Simulation summary

Compound  Space group  System  observed  Method  Calculated direct band gap [eV]
chalcopyrite ZGP  -  -0.5% biaxial strain in the (001) plane  unstrained ZnGeP2 (chalcopyrite, I-42d): smallest direct gap = 2.37 eV (298 K)  SCAN  1.668
Cs<sub>2</sub>Li<sub>2</sub>O<sub>4</sub>Sn  C2/m  on the lattice of Rb2Li2SnO4  -  HSE  4.948
Br<sub>6</sub>K<sub>2</sub>Th  P-31m  -  -  HSE06+D3(BJ)  5.601
BiInS<sub>6</sub>Sb<sub>2</sub>  R3m  -  -  rVV10  0.505
Al<sub>2</sub>As<sub>3</sub>PSr<sub>3</sub>  C2  -1.2% uniaxial strain along [100]  -  r2SCANh  2.065
AgClSSr  P4/nmm  -1.2% uniaxial strain along [001]  -  HSE  2.125
Br<sub>4</sub>LiNaSr  Cm  at 2 GPa  -  GGA-PBEsol  4.358
Li2TiF6  P-31m  -  -  HSE  6.981
AlGaN<sub>2</sub>  Pmc2<sub>1</sub>  -  -  GGA-PBEsol  2.962
SrMg2SbBi  P3m1  -  -  GGA-PBEsol  0.997
In4 S1 Se1 Te2  R3m  -  -  r2SCAN+rVV10  0.575
LiSSeTl  I2<sub>1</sub>2<sub>1</sub>2<sub>1</sub>  -  -  HSE  1.855
SrCaIn4O8  F-43m  on the lattice of SrCaSc4O8  -  r²SCAN  2.876
LuSbO4  P21/c  -  -  LDA  2.062
HgSe<sub>2</sub>Te<sub>2</sub>Zn<sub>3</sub>  P3m1  +3% uniaxial strain along [11-20]  -  HSE  0.493
GeSb<sub>2</sub>Se<sub>4</sub>  R-3m  -2.25% uniaxial strain along [0001], other dimensions held  -  HSE  0.241
AlBP<sub>2</sub>  P-4m2  -1% uniaxial strain along [110]  -  r2SCAN0  2.326
CClN  Pmmn  -  -  rMGGAC  7.061
CaAg2Te2  P-3m1  -  -  SCAN  1.268
Ba<sub>2</sub>CaS<sub>4</sub>Sr  P2/m  -  -  GW (G0W0@r2SCAN)  3.814
At<sub>2</sub>Cl<sub>2</sub>Cs<sub>2</sub>Pb  I4/mmm  +2% uniaxial strain along [110]  -  BEEF-vdW  2.415
Ga<sub>2</sub>GeN<sub>4</sub>Zn  Pmm2  -  Ga2GeN4Zn (alloy, P63mc): band gap = 3.02 eV  rVV10  0.462
Al<sub>4</sub>N<sub>3</sub>P  Cm  -  -  MS2  0.391
CuK<sub>5</sub>O<sub>4</sub>  C2/m  -  -  GW (G0W0@HSE06)  3.051